First-principles data

As measured, ZrS2 (P-3m1) has an ionisation energy of 6.9 eV (single crystal, (001) face, photoemission threshold). HSE06 predicts that zirconium(IV) sulfide (100) [Pca2₁] (12.8 Å thin film) has an ionisation energy of 4.7 eV.
PBE gives FeB-type titanium monosilicide (100) [Pnma] (9.7 Å thin film) a D(E) averaged from about 0.2 eV below to about 0.2 eV above EF of 0.558 states/eV per atom.
PET-OMat-S (machine-learned potential) gives a neutral vacancy on the Zn sublattice (V(Zn)) (next to 2 S and 2 Se) in ordered ZnS₀.₇₅Se₀.₂₅ [Amm2] (48-atom supercell, referenced to the pure elements) a defect formation energy of 3.1 eV.
revTPSS gives HgPdCs₂ICl₅ [I4mm] (remark: doubtful: it includes the strain energy of another functional's geometry) a Cs₂PdHgCl₆–Cs₂PdHgI₆ mixing energy (I4/mmm endmembers as reference) of 1.648 meV/atom.
HSEsol predicts that a neutral Br vacancy (2-fold site) in BiVP2Br2 [Pm] (24-atom cell) has a total spin magnetic moment of the cell of 2.99 μB and a max. atomic spin moment ms of 1.391 μB.
Measurements on SnSSe (alloy, P-3m1) find a band gap of 1.59 eV (nanostructure, diffuse reflectance). HSE06@PBE predicts that a sheet of SnSSe [P2/m] (2 layers) has a calculated E_gap of 1.4 eV.
In the lab, Te (P3121) shows a band gap of 0.34 eV (direct). HSE06@PBE predicts that trigonal tellurium [P3₁21] has a calculated lowest direct bandgap of 0.583 eV.
PBE+D3(BJ) predicts that ordered ZnS₀.₅Se₀.₅ [R3m] (remark: doubtful: it includes the strain energy of another functional's geometry) has an E_form of -0.7 eV per atom.
r²SCAN gives GeSi₃C₃Sn (11-20) [R3m] (6.7 Å thin film) an ionisation energy of 4.7 eV.
r²SCAN predicts that a (110) slab of magnesium tantalum nitride (MgTaN₂) [P4/mmm] (8.7 Å thin film) has a calculated E_gap of 0.0 eV.
SevenNet-l3i5 (machine-learned potential) gives a Se-for-C substitution (Se(C)) (site 3 of 3) in titanium carbide (Ti₈C₅) [R-3m] (1 out of 10) a substitutional energy of 0.4 eV.
Measurements on HfC (phase not stated) find a mean surface energy of 1.825 J/m² (1773 K, multiphase equilibrium). MACE-MPA-0 (machine-learned potential) predicts that rock-salt hafnium monocarbide (001) (9.3 Å thin film) has a surface formation energy of 2.0 J m⁻².
PBEsol gives lead titanium tin oxide (Pb₂TiSnO₆) [I4mm] a cell parameter a of 5.656 Å and a cell parameter along the c axis of 8.082 Å.
PBEsol gives a (111) surface slab of intermetallic YIn₃ (~10 Å thick, outermost In replaced by Al) (remark: doubtful) a D(E) averaged from about 0.2 eV below to about 0.2 eV above EF of 0.619 states/eV per atom.
PBEsol gives a 2D slab of germanium monosulfide a cell parameter a of 3.752 Å and a thickness between the outermost atoms of 2.407 Å.
PBEsol gives a (001) surface slab of intermetallic Mn₂Fe₃ (~13 Å thick ({310} of the parent cubic lattice)) a D(E) averaged from about 0.2 eV below to about 0.2 eV above EF of 1.143 states/eV per atom, a spin polarisation of the electronic states near the Fermi level of 34.34 % and a max. atomic spin moment ms of 3.281 μB.
PW91 gives the (010) surface of HfTi3N4 [C2/m] (7.7 Å film) an electron work function of 3.2 eV.
rigid-ion Morse (force field) gives ordered Zr₀.₅Ti₀.₅O₂ (110) [C2/m] (3.6 Å thin film) a surface formation energy of 1.5 J m⁻².
PBE gives a (100) slab of titanium vanadium oxide (TiVO₄) [Cmmm] (6.4 Å thin film) a magnetic moment per atom of 0.2 Bohr magnetons per atom.
PBE predicts that Zr₄Hf₂C₃N₃ [C2/m] has an E_form of -1.4 eV per atom.
PET-MAD-S 1.6+D3(BJ) (machine-learned potential) gives calcium lead iodide (Ca₃PbI₈) [P-3m1] an E_form of -1.8 eV per atom.
HSE06@PBE predicts that a (0001) slab of gallium aluminum oxide (GaAlO₃) [R-3] (8.9 Å thin film) has an ionisation energy of 7.9 eV.
PBEsol predicts that hexagonal Fe₃Ge (0001) (6.2 Å thin film) has an average nearest-neighbour interatomic distance of 2.485 Å, a slab thickness d between the centres of the outermost atoms of 4.552 Å and a shortest nearest-neighbor distance of 2.460 Å.
LAK predicts that vanadium molybdenum tungsten oxide (V₄MoWO₁₆) [C2] has an electron effective mass of 1.02 m₀.
PBE predicts that intermetallic PdAu₂ (001) [I4/mmm] (18.1 Å thin film) has a surface formation energy of 1.0 J m⁻².
When CaMg2Sb2 (P-3m1) is measured, a = 4.649, c = 7.561 Å (polycrystal, powder X-ray diffraction) and the density is 3.95 g/cm³ (Al2CaSi2 type, direct density measurement). PBEsol gives calcium magnesium antimonide (CaMg₂Sb₂) [P-3m1] a cell parameter a of 4.643 Å, a cell parameter along the c axis of 7.464 Å, a ρ of 3.959 g/cc, an average nearest-neighbour interatomic distance of 2.920 Å and a shortest nearest-neighbor distance of 2.843 Å.
PET-OMAD-S (machine-learned potential) predicts that magnesium cadmium zinc sulfide (MgCd₂ZnS₄) [P3m1] has an E_form of -0.9 eV per atom.
PBE+D3(BJ) gives a neutral vacancy on the Al sublattice (V(Al)) (site 3 of 5) in ordered AlP₀.₈As₀.₂ [R3m] (70-atom supercell) (remark: doubtful: the moment doesn't fit the electron count, so bands are partly filled on this k-mesh) a total spin magnetic moment of the cell of 2.872 μB and a max. atomic spin moment ms of 0.241 μB.
PBEsol gives rhombohedral bismuth (10-11) (11.1 Å thin film) an average nearest-neighbour interatomic distance of 3.084 Å, a slab thickness d between the centres of the outermost atoms of 9.219 Å and a shortest nearest-neighbor distance of 3.080 Å.
PET-OMat-S (machine-learned potential) predicts that Pt2GeSi [P21/m] has a bulk modulus B0 of 154 GPa.
PBE gives N substituting for O (site 1 of 6) in LaGd3O6 [Pm] (1 in 18) a cell parameter a of 6.020 Å, a unit-cell edge length b of 3.790 Å, a cell parameter along the c axis of 6.614 Å, an average distance from the dopant site to its 12 nearest neighbors of 2.862 Å and a volume change per atom of 0.506 %.
mBJ gives a neutral vacancy on the Ge sublattice (V(Ge)) in Mg₂GeSiN₄ [P2₁] (32-atom supercell) (remark: doubtful) a total spin magnetic moment of the cell of 2 μB and a max. atomic spin moment ms of 0.579 μB.